According to DFT-PBE, Sc2InN3 in P-3m1 (at 3 GPa) has a volume change of -1.547 %.
At the GFN1-xTB (tight binding) level, rhombohedral graphite (C) in #166 shows a volume per atom of 9 Å³/atom. Experiment gives it a volume of 8.74 Å³/atom (diffraction).
At the r2SCAN+D4 level, Li₃InO₂ in #67 shows a volume per atom of 14 Å³/atom.
At the GW (G₀W₀@PBE) level, Zn₃CdS₃Se in #160 (uniaxially strained by -1.5% along [0001]) shows a calculated band gap of 2.4 eV.
According to GLLB-SC, beta-NaS has an electron effective mass of 0.59 m_e.
At the DFT-PBE level, TaSiCSn in Pmm2 (-1% uniaxial strain along [001]) shows an a-axis lattice constant of 3.001 angstrom, a cell length b of 3.119 angstrom, a c of 7.273 angstrom, a density of 8.287 g cm⁻³, an average nearest-neighbor distance of 2.139 angstrom and a smallest first-neighbour distance of tantalum of 2.693 angstrom.
According to DFT (LDA), WTa in #166 has a N(E) within ~0.4 eV of E_F of 0.716 states/eV per atom.
At the PBE+U level, Cr₂Mo₂SrO₉ in #139 shows an a-axis lattice constant of 3.917 angstrom and a c of 25.81 angstrom.
According to SevenNet-l3i5 (machine-learned potential), AlW₆Si in #200 has a G_VRH of 78.31 GPa, a Hill-averaged Young's modulus of 212.3 GPa, a C11 of 376.4 GPa, a C12 of 179.9 GPa, a C44 of 67.25 GPa and a Poisson's ratio (Voigt–Reuss–Hill average) of 0.356.
According to PET-MAD-S 1.6 (machine-learned potential), GaIn₄P₃Sb₂ in #160 ((0001) plane strained biaxially by -0.75%) has a ΔE vs. the undeformed cell of 1.106 meV/atom and an average in-plane normal stress (+ tensile, − compressive) of -0.813 GPa.
At the PET-OMat-S (machine-learned potential) level, PtRb₂Si₂ in #164 shows a heat of formation of 0.0 eV atom⁻¹.
At the rev-vdW-DF2 level, MoSnSe₄ in #187 ((0001) plane strained biaxially by -3%) shows a volume per atom of 23 Å³/atom.
According to PET-OMat-S (machine-learned potential), V₂Pd₂GeSi₃ in #6 has a G_VRH of 68.72 GPa, a Hill-averaged Young's modulus of 177.5 GPa, a Poisson's ratio (Voigt–Reuss–Hill average) of 0.291, a polycrystalline longitudinal elastic wave velocity v_l of 5.963 km/s, a transverse acoustic velocity v_T in polycrystalline form of 3.236 km/s and a Debye temperature from elastic constants of 436.7 K.
At the DFT-PBEsol level, simple cubic Bi shows a N(E) within ~0.2 eV of E_F of 0.551 states/eV per atom, an average v_F of 17.00 10⁵ m/s, a G_VRH of 19.80 GPa, a Hill-averaged Young's modulus of 52.85 GPa, a C11 of 138.4 GPa and a C12 of 10.61 GPa. In experiments on Bi (R-3m), the shear modulus is 12 GPa and the Young's modulus is 31.7 GPa (in tension).
According to DFT-r2SCAN, Bi₂ZnSr₂ in #72 (uniaxially strained by +1.2% along [001]) has a ΔE vs. the undeformed cell of 0.736 meV/atom and a σ (uniaxial, tension positive) of 0.634 GPa.
According to DFT (LDA), BaCO3 in C2/m has a density of 4.432 g cm⁻³, an average nearest-neighbor distance of 1.554 angstrom, an a-axis lattice constant of 7.227 angstrom, a cell length b of 5.190 angstrom, a c of 8.571 angstrom and an interaxial angle β in the conventional cell of 113.1 °. When BaCO3 (witherite, Pnma) is measured, the density is 4.2865 g/cm³.